[rVV10] SnGe4STe4 (Cm, no. 8): unit-cell parameter a = 7.358 Å, unit-cell parameter b = 4.254 Å, lattice constant c = 18.55 Å
[PBE+D3(BJ)] NbSnS3Se (P3m1, no. 156), W(Nb) center, substituted fraction x = 1/4: unit-cell parameter a = 3.556 Å, lattice constant c = 11.60 Å, average bond length at the dopant site (6 nearest neighbors) = 2.491 Å, relative change in volume per atom = 0.423 %
[r2SCAN meta-GGA] permingeatite (Cu3SbSe4): unit-cell parameter a = 5.663 Å, lattice constant c = 11.29 Å [observed: a = 5.654, c = 11.256 Å (298 K)]
[DFT (PBE)] ruthenium (Ru), thin (0001)-oriented layer, ~9 Å thick: unit-cell parameter a = 2.722 Å, average nearest-neighbor distance ⟨dNN⟩ = 2.598 Å, out-of-plane distance between the outermost atoms = 6.298 Å
[DFT (PBE)] L12 NbZn3: unit-cell parameter a = 3.930 Å, density = 7.905 g/cm³, average nearest-neighbor distance ⟨dNN⟩ = 2.779 Å, minimum atomic pair distance r_min = 2.779 Å [observed: a = 3.932 Å (Cu3Au type)]
[DFT (PBEsol)] CSi3 (P-4m2): unit-cell parameter a = 3.413 Å, lattice constant c = 5.007 Å
[DFT (PBEsol)] IrCoNiAl3 (P4mm, no. 99), Ge(Al) center (next to 6 Al, 4 Ir and 4 Ni), doped with 16.7% germanium: unit-cell parameter a = 2.911 Å, lattice constant c = 8.677 Å, average bond length at the dopant site (14 nearest neighbors) = 2.702 Å, relative change in volume per atom = 0.555 %
[DFT (PBE)] Ru2PSb (Pmn21): unit-cell parameter a = 3.141 Å, unit-cell parameter b = 6.465 Å, lattice constant c = 6.269 Å
[DFT (PBEsol)] FePt2Co (P4/mmm, no. 123), Ga(Fe) center, substituted fraction x = 1/8: unit-cell parameter a = 3.786 Å, lattice constant c = 3.694 Å, average bond length at the dopant site (12 nearest neighbors) = 2.686 Å, relative change in volume per atom = 0.323 %
[r2SCAN meta-GGA] dibarium nitride (Ba2N) (R-3m, no. 166): unit-cell parameter a = 4.011 Å, lattice constant c = 22.91 Å, density = 4.506 g/cm³, average nearest-neighbor distance ⟨dNN⟩ = 2.753 Å, minimum atomic pair distance r_min = 2.753 Å [observed: a = 4.029, c = 22.425 Å (293 K, diffraction)]
[DFT (PBEsol)] TiO2, (100) film, about 14 Å thick: unit-cell parameter a = 2.943 Å, unit-cell parameter b = 4.594 Å, average nearest-neighbor distance ⟨dNN⟩ = 1.870 Å, out-of-plane distance between the outermost atoms = 13.42 Å
[DFT (PBE)] CrMoN2 (P63/mmc, no. 194), Sn(Mo) center, substituted fraction x = 1/8 (remark: doubtful): unit-cell parameter a = 2.831 Å, lattice constant c = 10.82 Å, average bond length at the dopant site (6 nearest neighbors) = 2.289 Å, relative change in volume per atom = 1.856 %
[DFT (PBEsol)] rhombohedral antimony (R-3m, no. 166): unit-cell parameter a = 4.313 Å, lattice constant c = 11.03 Å, density = 6.826 g/cm³, average nearest-neighbor distance ⟨dNN⟩ = 2.920 Å, minimum atomic pair distance r_min = 2.920 Å [observed: a = 4.31 Å (trigonal), density = 6.697 g/cm³ (hex)]
[DFT (PBEsol)] PtCdAl4 (R-3m, no. 166): unit-cell parameter a = 4.259 Å, lattice constant c = 21.32 Å, density = 6.180 g/cm³, average nearest-neighbor distance ⟨dNN⟩ = 2.543 Å, minimum atomic pair distance r_min = 2.480 Å
[DFT (PBEsol)] MnGa4 (R-3m, no. 166): unit-cell parameter a = 7.831 Å, lattice constant c = 4.791 Å
[DFT (PBE)] NiCuAl (P3m1, no. 156), Cd(Cu) center, doped with 25% cadmium: unit-cell parameter a = 2.737 Å, lattice constant c = 6.193 Å, average bond length at the dopant site (12 nearest neighbors) = 2.747 Å, relative change in volume per atom = 6.510 %
[r2SCAN meta-GGA] NaCl-type lanthanum monoselenide: unit-cell parameter a = 6.103 Å [observed: a = 6.067 Å (fcc)]
[DFT (PBEsol)] lanthanum silver oxysulfide (LaAgOS) (P4/nmm, no. 129): unit-cell parameter a = 4.033 Å, lattice constant c = 8.848 Å [observed: a = 4.05, c = 9.039 Å (single crystal, single-crystal X-ray diffraction)]
[rVV10] NbWSe4 (P-6m2, no. 187), As(Se) center (next to 3 Nb), substituted fraction x = 1/16: unit-cell parameter a = 3.424 Å, lattice constant c = 13.05 Å, average bond length at the dopant site (3 nearest neighbors) = 2.612 Å, relative change in volume per atom = -0.205 %
[DFT (PBEsol)] Y2TaNbO8 (P2, no. 3): unit-cell parameter a = 5.098 Å, unit-cell parameter b = 5.404 Å, lattice constant c = 5.282 Å
[rev-vdW-DF2] Sn3GeO4 (P21, no. 4): unit-cell parameter a = 3.864 Å, unit-cell parameter b = 11.78 Å, lattice constant c = 6.410 Å, density = 5.608 g/cm³, average nearest-neighbor distance ⟨dNN⟩ = 2.049 Å, β (conventional cell) = 90.23 °
[r2SCAN+D3(BJ)] 1T-titanium ditelluride: unit-cell parameter a = 3.781 Å, lattice constant c = 6.547 Å [observed: a = 3.77, c = 6.51 Å (CdI2 type (C6))]
[DFT (PBE)] Ni2AlAs (Pmn21, no. 31), Zn(Al) center, -0.8% biaxial strain in the (001) plane (indexed on the ordered cell), 12.5% Zn doping: unit-cell parameter a = 3.483 Å, unit-cell parameter b = 5.350 Å, lattice constant c = 5.798 Å, average bond length at the dopant site (8 nearest neighbors) = 2.570 Å, relative change in volume per atom = 0.224 %
[r2SCAN meta-GGA] In5PAs4 (Cm): unit-cell parameter a = 7.431 Å, unit-cell parameter b = 4.290 Å, lattice constant c = 17.69 Å
[DFT (PBEsol)] CuAu-ordered GaAlAs2, Se(As) center, substituted fraction x = 1/16: unit-cell parameter a = 4.022 Å, lattice constant c = 5.689 Å, average bond length at the dopant site (4 nearest neighbors) = 2.552 Å, relative change in volume per atom = 0.860 %
[r2SCAN meta-GGA] ScAlO3 (R3c): unit-cell parameter a = 5.068 Å, lattice constant c = 13.16 Å
[DFT (PBE)] ε-Ti2N (P42/mnm): unit-cell parameter a = 4.953 Å, lattice constant c = 3.033 Å [observed: a = 4.94, c = 3.03 Å (ε, tetragonal)]
[DFT (PBE)] enargite (Cu3AsS4), Se(S) center (site 2 of 3), substituted fraction x = 1/16: unit-cell parameter a = 7.506 Å, unit-cell parameter b = 6.526 Å, lattice constant c = 6.222 Å, average bond length at the dopant site (4 nearest neighbors) = 2.428 Å, relative change in volume per atom = 1.086 %
[DFT (PBEsol)] HFeO2 (Pmn21), Zn substituting for Fe, 1 in 8: unit-cell parameter a = 2.808 Å, unit-cell parameter b = 4.228 Å, lattice constant c = 4.722 Å, average bond length at the dopant site (6 nearest neighbors) = 2.030 Å, relative change in volume per atom = 2.563 %
[DFT (PBE)] titanium monosilicide (TiSi), thin (100)-oriented layer, ~10 Å thick: unit-cell parameter a = 3.650 Å, unit-cell parameter b = 5.011 Å, average nearest-neighbor distance ⟨dNN⟩ = 2.464 Å, out-of-plane distance between the outermost atoms = 8.146 Å
[r2SCAN meta-GGA] filled skutterudite LaOs4As12, Ge(As) center, substituted fraction x = 1/24: unit-cell parameter a = 8.582 Å, average bond length at the dopant site (4 nearest neighbors) = 2.557 Å, relative change in volume per atom = 0.201 %
[r2SCAN meta-GGA] Sc4InN5 (R-3m, no. 166), S(N) center (site 3 of 3), substituted fraction x = 1/15: unit-cell parameter a = 3.252 Å, lattice constant c = 39.71 Å, average bond length at the dopant site (6 nearest neighbors) = 2.504 Å, relative change in volume per atom = 3.503 %